First-principles data

Task: estimate the HSEsol result for the (001) surface of stishovite (SiO2) (space group P4_2/mnm) (9.4 Å thin film).
Answer: calculated energy band gap 4.45 eV
In the lab, bulk SiO2 (P42/mnm) shows an optical gap of 8.75 eV (single crystal, 290 K, optical absorption threshold).

Q: What does r²SCAN+D3(BJ) give for a sheet of SnPtO4 (space group C2/m) (1 layer)?
A: The calculated energy band gap is 2.52 eV.

Task: estimate the HSE result for the (110) surface of TiTaWRu (space group P4mm) (13.3 Å film).
Answer: calculated energy band gap 0.00 eV

Q: What does SG4 give for the (100) surface of Sn2Pd2Y (space group P4/nmm) (8.8 Å thin film)?
A: The calculated energy band gap is 0.00 eV.

Q: What does r²SCAN+SOC give for the (110) surface of Au2AgZn (space group P4/mmm) (10.4 Å film)?
A: The calculated energy band gap is 0.00 eV.

Q: What does r²SCAN give for the (11-20) surface of CdGaSbTe (space group R3m) (8.8 Å film)?
A: The calculated energy band gap is 1.39 eV.

Task: estimate the evGW0@r²SCAN result for ordered In0.75Ga0.25As (space group Amm2).
Answer: calculated energy band gap 0.51 eV
Measurements on In0.75Ga0.25As (alloy, F-43m) find a band gap of 0.57 eV (12 K, band-to-band photoluminescence peak).

Q: What does r²SCAN+rVV10 give for the (110) surface of AlNiMoTa (space group F-43m) (10.8 Å thin film)?
A: The calculated energy band gap is 0.00 eV.

Task: estimate the HSE result for a film with its surfaces parallel to the (001) planes of Ag2Pd3Pt (thickness t ≈ 8 Å (ordered-cell indices), Cd substitution at the outermost Ag sites).
Answer: calculated energy band gap 0.00 eV

Q: What does LDA give for MoP (space group I41md)?
A: The calculated energy band gap is 0.00 eV.
Measurements on MoP (P-6m2) find a band gap of 0 eV (a metal, no gap).

Task: estimate the HISS result for the (110) surface of La2AsSe (space group P4/mmm) (15.2 Å thin film).
Answer: calculated energy band gap 0.00 eV

Q: What does r²SCAN+rVV10 give for AlIn2PAs2 (space group Pm)?
A: The calculated energy band gap is 0.90 eV.

Task: estimate the HSE06+D3 result for TaS2H (space group R3m).
Answer: calculated energy band gap 2.82 eV

Task: estimate the r²SCAN result for AgYSe2 (space group P3m1).
Answer: calculated energy band gap 2.13 eV

Q: What does OFR2 give for Ga3RhCa (space group I4mm)?
A: The calculated energy band gap is 0.00 eV.

Task: estimate the MS-PBEl result for the (100) surface of ordered Zr0.5Ti0.5Sb (space group P2_1) (11.0 Å thin film).
Answer: calculated energy band gap 0.00 eV

Q: What does r²SCAN+D3(BJ) give for ordered GaSe0.5S0.5 (space group R3m)?
A: The calculated energy band gap is 1.67 eV.

Q: What does HSE give for the (110) surface of ordered Mg0.5Hg0.5Te (space group I-42d) (9.1 Å thin film)?
A: The calculated energy band gap is 2.20 eV.

Task: estimate the GW (G₀W₀@PBE) result for ordered LiAl0.5Ga0.5Te2 (space group I-4).
Answer: calculated energy band gap 2.68 eV

Task: estimate the DD-RSH-CAM result for YMn3Al2Ga2O12 (space group C2/m) (remark: not the ground state).
Answer: calculated energy band gap 5.92 eV

Task: estimate the HSE06+D3 result for a sheet of SnPt3S8 (space group P2/m) (2 layers).
Answer: calculated energy band gap 2.14 eV

Q: What does HSEsol give for Ti5WMn4 (space group P4/mmm)?
A: The calculated energy band gap is 0.00 eV.

Task: estimate the HISS result for a nanosheet of ordered Sn0.5Ge0.5SSe (space group P2_1/m) (1 layer thick).
Answer: calculated energy band gap 1.36 eV

Q: What does vdW-DF2 give for MgS2C2O6F6 (space group R-3)?
A: The calculated energy band gap is 7.25 eV.